| Compound | Symmetry | System | Theory | Remark | Result | observed |
|---|---|---|---|---|---|---|
| In3GaO6 | R3 | neutral In vacancy (site 1 of 3), 40-atom cell | DFT-PBE | - | total magnetic moment per cell 2.999 μ_B; largest single-site spin moment (m_max) 0.381 μ_B | - |
| rhombohedral scandium sesquitelluride | R3̄m, no. 166 | nanosheet, layer count 3 | DFT (LDA) | doubtful: the gap is so narrow that the bands may be crossed or inverted | theoretical Eg^dir 0.827 eV | - |
| orthorhombic HfSnO₄ | Cmmm, no. 65 | N replacing O (next to 2 Hf and 1 Sn), 6.25% N-doped, -0.8% (010) epitaxial strain ({110} in tetragonal indexing) | DFT-PBE | - | total magnetic moment per cell 1 μ_B; largest single-site spin moment (m_max) 0.688 μ_B | - |
| monoclinic hafnium(IV) chloride | P2/c, no. 13 | - | PBE+D3(BJ) | - | volume 27.3 Å^3/atom | volume = 27.35 Å³/atom (diffraction) |
| orthorhombic manganese monophosphide | Pnma, no. 62 | - | DFT-PBEsol | - | D(E) averaged from about 0.2 eV below to about 0.2 eV above EF 1.054 states/eV per atom | - |
| rhombohedral PbNi₃SnS₂ | R3̄m, no. 166 | Cu replacing Pb, 1 out of 4 | rev-vdW-DF2 | doubtful: it includes the strain energy of another functional's geometry | substitution energy E_sub 1.27 eV | - |
| SnGeSeTe | R3m | - | r2SCAN+rVV10 | doubtful: the gap is so narrow that the bands may be inverted | hole conductivity effective mass (directional harmonic mean) 0.080 m₀ | - |
| orthorhombic ZnSnPAs | Pmm2, no. 25 | Cu replacing Zn, 1 out of 8 | DFT-PBE | - | substitution energy E_sub 0.76 eV | - |
| orthorhombic ZrPtSi₂ | Pmn2₁, no. 31 | - | PET-MAD-S 1.6 (machine-learned potential) | - | Hill-averaged shear modulus GH 66.38 GPa; VRH Young's modulus 172.7 GPa | - |
| anatase-type zirconium(IV) oxide | I4₁/amd, no. 141 | (110) surface, film thickness 7.0 Å | DFT (LDA) | - | average distance from each atom to its closest neighbor 1.969 angstrom; film thickness (nucleus to nucleus) 5.766 angstrom; smallest interatomic separation 1.906 angstrom | - |
| D022 titanium trialuminide | - | (100) surface, film thickness 5.8 Å | DFT-PBE | - | specific surface energy 1.80 J m-2 | - |
| Rb₂CaH₄ | - | (001)-cut slab, around 15 Å in thickness | DFT-HSE06 | - | electron affinity 0.72 eV | - |
| SiGeO4 | I41md | - | DFT (LDA) | - | mass density 5.394 g/cm³; average distance from each atom to its closest neighbor 1.782 angstrom; cell length a 6.044 angstrom; c lattice constant 5.552 angstrom; mean separation ⟨d⟩ between silicon and its 6 closest neighbors 1.793 angstrom; mean separation ⟨d⟩ between germanium and its 6 closest neighbors 1.864 angstrom | - |
| Ru3Rh2Al5 | C2/m | - | DFT (LDA) | doubtful | D(E) averaged from about 0.4 eV below to about 0.4 eV above EF 0.448 states/eV per atom | - |
| cubic CuAlCr₄S₈ | F4̄3m, no. 216 | neutral S vacancy (next to 3 Cr and 1 Cu), supercell of 28 atoms | DFT-PBE | - | average outward relaxation of the first-neighbor shell around the defect 0.207 angstrom; displacement d_max of the most displaced host atom 0.528 angstrom | - |
| hafnium(IV) carbide | - | (001)-cut slab, ≈9 Å thick, Hf → Zr substitution at the outermost Hf sites | RPBE | - | D(E) averaged from about 0.2 eV below to about 0.2 eV above EF 0.157 states/eV per atom | - |